orthorhombic SiSe2 (space group Ibam), on the r2SCAN+rVV10 structure | HSE06 with spin-orbit coupling | calculated electronic band gap: 2.63 eV [expt.: SiSe2 (phase not stated): band gap = 2.4 eV]
Cd12Ge17B8O58 (space group P-4), on the r2SCAN structure | r2SCAN with independent particles and HSE06's gap, where absorption reaches 1 per μm (remark: by direct transitions alone, 0.76 eV above the indirect gap) | calculated optical bandgap: 4.55 eV [expt.: Cd12Ge17B8O58 (phase not stated): band gap = 4.27 eV (powder)]
Ti2Ga (space group P6_3/mmc, no. 194) | MACE-MPA-0 (a learned potential that was trained on PBE), at its own relaxed structure and not DFT's | V/N: 16.2 Å^3/atom [expt.: volume = 16.15 Å³/atom (diffraction)]
Cr2GaC (space group P6_3/mmc, no. 194) | optB86b-vdW (remark: in its own antiferromagnetic order) | magnetic moment per atom: 0.00 μ_B/atom
RbBiGeS4 (space group P2_1/c, no. 14), after r2SCAN+rVV10 structural relaxation | G₀W₀@r2SCAN | calculated electronic band gap: 2.96 eV [expt.: RbBiGeS4 (monoclinic): band gap = 2.23 eV]
half-Heusler HfCoSb | rVV10 | C33: 260 GPa | C44: 69.9 GPa | C66: 69.9 GPa
BaB6 (space group Pm-3m, no. 221) | PBEsol | C33: 400 GPa | C44: 108 GPa | C66: 108 GPa
Ni2P (space group P-62m, no. 189) | vdW-DF3-opt2 | V/N: 11.0 Å^3/atom [expt.: volume = 11.17 Å³/atom (diffraction)]
pyrite-type SiAs2 (space group Pa-3) | PBE | unit-cell edge length a: 6.106 angstrom [expt.: a = 6.023 Å (diffraction)]
Na2In2GeSe6 (space group Cc, no. 9), after r2SCAN+rVV10 structural relaxation | TASK | calculated electronic band gap: 2.46 eV [expt.: optical gap = 2.47 eV (at an unstated temperature)]
LuIr2 (space group Fd-3m) | HSE06 | heat of formation: -0.87 eV/atom
tetragonal CsPb2Br5 (space group I4/mcm, no. 140) | revPBE | unit-cell edge length a: 8.839 angstrom | unit-cell parameter c: 16.951 angstrom [expt.: a = 8.493, c = 15.179 Å (layered tetragonal, single crystal, 300 K, single-crystal XRD)]
double perovskite Ba2MgWO6 (space group Fm-3m, no. 225) | BEEF-vdW | unit-cell edge length a: 8.203 angstrom [expt.: a = 8.108 Å (diffraction)]
Re3B (space group Cmcm, no. 63) | PBE (remark: from a calculation that gave no moduli) | C11: 586 GPa | C12: 263 GPa | C13: 259 GPa | C33: 543 GPa | C44: -48.6 GPa | C66: 231 GPa
eulytine-type Bi4Ge3O12, single point on the r2SCAN geometry | r2SCAN with independent particles and HSE06's gap, where absorption reaches 1 per μm | calculated optical bandgap: 4.99 eV [expt.: band gap = 4.1 eV (eulytite, 298 K, approximate value)]
CaAlSiN3 (space group Cc, no. 9), single point on the r2SCAN geometry | r2SCAN with independent particles and HSE06's gap, where absorption reaches 1 per μm | calculated optical bandgap: 5.27 eV [expt.: CaAlSiN3 (orthorhombic, Cmc21): band gap = 4.91 eV]